First-principles data

When a Cu-on-Mg substitution (site 1 of 3) in trigonal MgZnO2 [P3m1] (1 in 9) is calculated with LDA, the lattice parameter a is 3.223 Å, the lattice constant c is 15.27 Å, the average distance from the dopant site to its 4 nearest neighbors is 1.953 Å and the per-atom volume change ΔV/V0 is -0.193 %.
When an In-on-Sb substitution in rocksalt SnSb (1 in 16) is calculated with PBEsol, the density of electronic states g(E) within roughly 0.4 eV on either side of the Fermi level is 0.481 states/eV per atom.
We ran r2SCAN on the (100) surface of HfTiCSi [Pmn21] (4.6 Å film) and found that its calculated energy band gap is 0.00 eV.
We ran LDA on La on a lattice site in cubic Li [Im-3m] (1 in 54) and found that its density of electronic states g(E) within roughly 0.4 eV on either side of the Fermi level is 0.540 states/eV per atom.
We ran PBE+D3(BJ) on a sheet of rhombohedral InSbSeTe2 [R3m] (1 layer) and found that its cleavage energy Ecl is 0.42 J m⁻².
We ran HSE03 on orthorhombic ZrTiO4 [P21212] and found that its calculated energy band gap is 3.96 eV. In the lab, ZrTiO4 (alloy, Pbcn) shows a band gap of 3.65 eV (diffuse reflectance at room temperature).
We ran PBEsol on the (11-20) surface of ScAlN2 [P3m1] (6.7 Å film) (remark: doubtful: it includes the strain energy of another functional's geometry) and found that its surface energy per unit area is 1.56 J m⁻².
We ran PBEsol on Ni2SiO4 spinel and found that its calculated widest band gap in the vicinity of the Fermi level is 0.796 eV and its calculated HOMO-LUMO gap is 0.796 eV.
We ran PBEsol on a Cr-on-Mn substitution in cubic MnS [Fm-3m] (6.25% Cr) (remark: not the ground state) and found that its lattice parameter a is 4.949 Å, its average distance from the dopant site to its 6 nearest neighbors is 2.427 Å and its per-atom volume change ΔV/V0 is -0.073 %.
When a La-on-Sr substitution in tetragonal SrAl4 [I4/mmm] (1 in 5) is calculated with PBEsol, the ΔE_sub is -0.52 eV.
We ran PBEsol on Al3InP3As [Amm2] and found that its crystal density is 3.398 g/cm³, its average nearest-neighbor distance ⟨dNN⟩ is 2.412 Å, its lattice parameter a is 3.972 Å, its length of lattice vector b is 7.968 Å, its lattice constant c is 11.23 Å and its average distance from In to its 4 nearest neighbors is 2.528 Å.
We ran PBE on Ag2As2S3Te2Se [Cm] and found that its density of electronic states g(E) within roughly 0.4 eV on either side of the Fermi level is 0.267 states/eV per atom.